DFT (PBEsol) run on monoclinic Al4GaP2Sb3 in Cm finished: lowest zone-centre optic mode frequency (negative when imaginary) = 51.10 cm^-1
r2SCAN meta-GGA run on trigonal Ge2Si in P31m, P_{Si}, site fraction 1/12 finished: lattice parameter a = 6.834 Å, c lattice constant = 6.467 Å, mean dopant-site bond length (CN = 4) = 2.398 Å, per-atom volume change ΔV/V_0 = 0.068 %
DFT (PBEsol) run on monoclinic AlAg2Te3(010) surface in Cc, film 13.3 angstroms in thickness finished: surface energy γ = 0.39 J m-2
r2SCAN meta-GGA run on zinc-blende GaN in F-43m, Rh substituting for Ga, 1 in 16 finished: lattice parameter a = 4.515 Å, mean dopant-site bond length (CN = 4) = 2.059 Å, per-atom volume change ΔV/V_0 = 1.133 %
DFT (PBEsol) run on matlockite-type BaFI(100) surface in P4/nmm, film 13.8 angstroms in thickness finished: calculated bandgap energy = 3.76 eV
r2SCAN meta-GGA run on cubic RuNaRb2F6 in Fm-3m finished: lattice parameter a = 8.495 Å, ρ_calc = 4.432 g/cm3, mean nearest-neighbour distance = 2.227 Å, minimum interatomic distance = 2.003 Å
DFT (PBEsol) run on Ru3CuAl4 in Pmmm, neutral Ru vacancy (14-fold site), 32-atom cell, from the pure elements finished: defect formation energy = 1.82 eV
r2SCAN meta-GGA run on tetragonal Ru2TaTi3 in P4/mmm, Nb_{Ta}, site fraction 1/4 finished: D(E) averaged from about 0.4 eV below to about 0.4 eV above E_F = 0.614 states/eV per atom
vdW-DF2 run on beta-AuTi3 in Pm-3n, Pd_{Au}, site fraction 1/16 finished: D(E) averaged from about 0.4 eV below to about 0.4 eV above E_F = 1.312 states/eV per atom
r2SCAN meta-GGA run on MnFe2Co3Ni4 in Pmm2 finished: D(E) averaged from about 0.4 eV below to about 0.4 eV above E_F = 0.761 states/eV per atom, near-E_F spin polarization = -61.90 %, highest spin moment of any atom = 3.491 μ_B
HSE06 hybrid DFT run on cubic zinc selenogallate in Fd-3m finished: calculated bandgap energy = 1.37 eV; vs expt.: ZnGa2Se4 (phase not stated): band gap = 2.2 eV (298 K, approximate; structure uncertain)
vdW-DF3-opt2 run on Ge2S3Se in Cm finished: enthalpy of formation = -0.34 eV/atom
HISS run on V3O7 in Pmmn, neutral O vacancy (site 2 of 3), 40-atom cell (remark: doubtful) finished: calculated width of the largest electronic gap close to E_F = 1.542 eV, total magnetic moment per cell = 6 μ_B, highest spin moment of any atom = 0.865 μ_B
HSEsol run on orthorhombic aluminum orthoniobate(010) surface in P2_12_12, film 7.4 angstroms in thickness finished: calculated bandgap energy = 3.85 eV
GAM run on tetragonal cadmium monosulfide in P4_2/mnm finished: volume = 28.3 Å³/atom; vs expt.: CdS (F-43m): volume = 24.81 Å³/atom (diffraction)
DFT-LDA run on D022 titanium trialuminide finished: D(E) averaged from about 0.4 eV below to about 0.4 eV above E_F = 0.466 states/eV per atom